At the GW (G0W0 from PBEsol) level, rhombohedral Ga2PBr (space group R3m) shows a theoretical band-gap energy of 1.71 eV.

At the DFT-PBEsol level, Ti2TaNbCo8 (space group R3m) (at 2.5 GPa) shows a theoretical band-gap energy of 0.00 eV.

At the DFT (r2SCAN) level, hexagonal Al3ScC3 (space group P-6m2) shows a theoretical band-gap energy of 0.00 eV.

At the DFT-PBEsol level, InAs (uniaxially strained by -2% along [001]) shows a theoretical band-gap energy of 0.00 eV. In experiments on unstrained InAs (F-43m), the band gap is 0.36 eV.

According to DFT-PBEsol, Li2TaNbO6 (space group R3) (+3% biaxial strain in the (0001) plane) has a theoretical band-gap energy of 3.81 eV.

At the DFT (LDA) level, monoclinic SbFeO2F2 (space group C2/c) (P = 2 GPa) shows a theoretical band-gap energy of 0.32 eV.

At the DFT-PBE level, a sheet of WNbSSe3 shows a theoretical band-gap energy of 0.00 eV.

According to DFT-PBEsol, rhombohedral ordered Hf0.2Zr0.4Ti0.4N (space group R3m) (+0.75% isotropic strain within the (0001) plane) has a theoretical band-gap energy of 0.00 eV.